Formula  Space group  Case  Functional  Remark  Result  observed
monoclinic Hf₃Si₃N₈  No. 5  -  DFT (r2SCAN)  -  me* 0.69 m_0  -
trigonal W₄S₃Se₅  No. 156  under biaxial strain of -1% in the (0001) plane  rev-vdW-DF2  -  average volume per atom 19.3 A^3/atom  -
cubic nickel(II) oxide  -  (110) biaxial strain, ε∥ = -3%, ε⊥ = 0  rigid-ion Morse (force field)  -  elastic strain energy 26.45 meV/atom; average in-plane stress (tensile positive) -16.65 GPa  -
cubic silver  No. 225  -  DFT (r2SCAN)  -  average volume per atom 17.3 A^3/atom  volume = 17.05 Å³/atom (293 K, diffraction)
orthorhombic SnHfO₄  No. 65  lattice fixed to that of SnGeO₄  DFT (PBEsol)  -  softest optical mode frequency at q = 0 (negative if unstable) -153.8 cm-1; direction-averaged optical dielectric constant 4.273  -
hcp Ru  P63/mmc  +2.25% biaxial strain in the (0001) plane  rSCAN  -  density of electronic states g(E) within roughly 0.2 eV on either side of the Fermi level 0.780 states/eV per atom; Fermi velocity averaged over the Fermi surface 6.847 10⁵ m/s  -
CdHg2ZnTe4  Pmm2  -2.4% uniaxial strain along [001]  Stillinger-Weber (force field)  -  average volume per atom 32.1 A^3/atom  -
tetragonal ScIrSi₃  No. 107  -  DFT (PBE)  -  density of electronic states g(E) within roughly 0.2 eV on either side of the Fermi level 0.319 states/eV per atom  -
rhombohedral GeBi₂Te₄  No. 160  under biaxial strain of -1.5% in the (0001) plane  rVV10  -  strain along the (0001) plane normal 1.691 %  -
CaZnTe2  R-3m  -  DFT (PBEsol)  doubtful: the gap is so narrow that the bands may be inverted  direction-averaged hole mass mh (harmonic mean) 0.332 m_0  -
tetragonal CdMgCl₄  No. 82  -  DFT (PBEsol)  -  me* 0.49 m_0  -
phenacite-type germanium nitride  -  under biaxial strain of +3% in the (0001) plane  PET-OMAD-S (machine-learned potential)  -  elastic strain energy 26.73 meV/atom; average in-plane stress (tensile positive) 11.09 GPa  -
TiMoN  P21/c  -  DFT (PBE)  -  average volume per atom 12.2 A^3/atom  -
h-boron nitride  No. 194  under biaxial strain of +2% in the (0001) plane  GLLB-SC  -  me* 0.67 m_0  -
monoclinic MgCdZn₆O₈  No. 8  under biaxial strain of +0.5% in the (001) plane  DFT (PBEsol)  -  me* 0.15 m_0  -
SnSi7  Amm2  +2% biaxial strain in the (001) plane  GW (G₀W₀@PBEsol)  -  calculated direct gap Eg,dir 0.633 eV  -
hexagonal indium nitride  -  uniaxial [1-100] strain of -0.75%  DFT (r2SCAN)  without LO-TO splitting  highest Γ-point phonon frequency 573 cm-1  InN (F-43m): highest zone-centre phonon = 457 cm⁻¹ (film, Raman scattering)
Cd2PbSe3  I-4m2  -  MS2  -  calculated bandgap 1.16 eV  -
orthorhombic Ti₂SeS  No. 44  under biaxial strain of -0.75% in the (100) plane  DFT (PBEsol)  -  Fermi velocity averaged over the Fermi surface 2.224 10⁵ m/s  -
hexagonal NbSTe  No. 187  P-6m2-type order, 5% pairs of dissimilar atoms  DFT (r2SCAN)  doubtful  density of electronic states g(E) within roughly 0.4 eV on either side of the Fermi level 0.741 states/eV per atom  -
Hf3Zr2N5  C2/m  -2.4% uniaxial strain along [001], other dimensions held  DFT (PBE)  -  mean NN distance 2.221 Å; minimum first-shell coordination distance d_min of Hf 2.202 Å; d_max from Hf to its first coordination shell 2.280 Å  -
ScSnGeSbSe5  P3m1  +2% biaxial strain in the (0001) plane  r2SCAN0  -  calculated direct gap Eg,dir 1.648 eV  -
tetragonal scandium chromite  No. 99  P = 3 GPa  DFT (PBE)  -  maximum local spin moment 2.856 μ_B  ScCrO3 (Pnma) at ambient pressure: ordered moment = 2.7 μB (for Cr, 1.5 K, neutron powder diffraction)
cubic LiGaIr₄O₈  No. 216  -  MACE-MPA-0 (machine-learned potential)  without LO-TO splitting  highest Γ-point phonon frequency 456 cm-1  -
monoclinic ZrPtS₄  No. 10  under biaxial strain of +0.75% in the (100) plane  r2SCAN+D3(BJ)  -  d_max from S to its first coordination shell 2.562 Å; strain along the (100) plane normal -0.632 %  -
AlPb2BiO6  Fm-3m  -  DFT-LDA  -  calculated bandgap 0.00 eV  -
monoclinic Ga₂Al₂P₃As  No. 6  under biaxial strain of +2.4% in the (100) plane  rSCAN  -  calculated bandgap 1.49 eV  -
orthorhombic Ti₈CN₃  No. 21  under biaxial strain of +1% in the (001) plane  DFT (PBEsol)  -  d_max from C to its first coordination shell 2.082 Å; strain along the (001) plane normal -0.780 %  -
cubic AlGe₂TaO₆  No. 225  -  DFT-LDA  -  average volume per atom 11.0 A^3/atom  -
rhombohedral cadmium zirconate  No. 161  uniaxial [1-100] strain of +3%  HSE06@PBE  -  calculated direct gap Eg,dir 4.038 eV  -
tetragonal BePbS₂  No. 123  -  DFT (PBE)  -  average volume per atom 21.0 A^3/atom  -
tetragonal PtNi₂CoAl₂  No. 99  -  DFT (PBE)  -  density 9.469 g/cm3; mean NN distance 2.485 Å; lattice parameter a 2.865 Å; average distance from the Co site to its 14 nearest neighbors 2.719 Å  -